TPSS gives beta-Ge3N4 (space group P6_3/m) (remark: doubtful: it includes the strain energy of another functional's geometry) a formation energy of 0.04 eV per atom. Measurements on Ge3N4 (phase not stated) find a formation enthalpy of -65.3 kJ/mol, or -0.0967 eV/atom (298 K).
PBE predicts that TiNb2N3 (space group Immm) ([001] axis strained uniaxially by +2%) has a volume of 10.5 Å³ per atom.
SevenNet-l3i5 (machine-learned potential) gives MoSiC2 (space group P63mc) (+2% biaxial strain in the (0001) plane, other dimensions held) an energy relative to the unstrained cell of 16.19 meV/atom and a mean in-plane stress, positive in tension of 10.63 GPa.
HSE06@PBE gives Cs2S3 (space group Cmc21) a calculated smallest direct gap of 2.465 eV.
PBEsol predicts that FeCoO2 (space group P3m1) has a volume of 9.3 Å³ per atom.
PBEsol predicts that La2AlAs3 (space group P-6m2) (P = 1.5 GPa) has a lattice constant a of 4.046 Å, a lattice constant c of 10.52 Å, a density of 5.896 g/cm³, a mean distance to the nearest neighbour of 2.882 Å, a shortest distance from La to its first shell of neighbours of 2.992 Å and a longest distance from La to its first shell of neighbours of 3.342 Å.
r2SCAN gives SnWO5 (space group Pmc2_1) a static dielectric constant of 8.1.
r2SCAN+D3(BJ) gives Zr3S2Se4 (space group P-3m1) a calculated smallest direct gap of 1.012 eV.
GFN1-xTB (tight binding) predicts that wurtzite InAs (remark: without LO-TO splitting) has a highest zone-center phonon frequency of 232 cm⁻¹. Experimentally, InAs (P63mc) has a highest zone-centre phonon of 217.2 cm⁻¹ (nanostructure, 78 K, Raman scattering).
PBEsol predicts that ordered CdS0.5Te0.5 (space group P6_3mc) (ordered P3m1 structure with 50% unlike-atom pairs) has a volume of 29.4 Å³ per atom.
Stillinger-Weber (force field) gives ordered Zn0.5Cd0.5Se0.25Te0.75 (space group R3m) (-1.2% (0001) biaxial strain) an energy relative to the unstrained cell of 2.454 meV/atom and a mean in-plane stress, positive in tension of -1.098 GPa.
PBEsol predicts that orthorhombic Ni3Sn2 (-1% (001) biaxial strain) has a longest distance from Ni to its first shell of neighbours of 2.874 Å and a strain normal to the (001) plane of 0.868 %.
r2SCAN gives Ba3SnTi2O9 (space group Cmm2) a volume of 13.4 Å³ per atom.
PBE predicts that PX-phase PbTiO3 ([001] axis strained uniaxially by +1%) has a lattice constant a of 12.64 Å, a lattice constant c of 3.832 Å, a density of 6.579 g/cm³, a mean distance to the nearest neighbour of 1.930 Å, a shortest distance from Ti to its first shell of neighbours of 1.776 Å and a longest distance from Ti to its first shell of neighbours of 1.978 Å. In the lab, unstrained PbTiO3 (I4/m) shows a = 12.385, c = 3.82 Å (293 K, synchrotron powder diffraction). In the lab, unstrained PbTiO3 (tetragonal, P4mm) shows a density of 7.999 g/cm³ (single crystal).
GFN1-xTB (tight binding) gives ordered Sn0.5Ge0.5Si2N4 (space group Pm) (+3% (001) biaxial strain) a volume of 12.1 Å³ per atom.
WC predicts that L10 AuCu (space group P4/mmm) (at 6 GPa) has a density of states within about 0.2 eV of the Fermi level of 0.304 states/eV per atom and a mean Fermi velocity of 10.77 10⁵ m/s.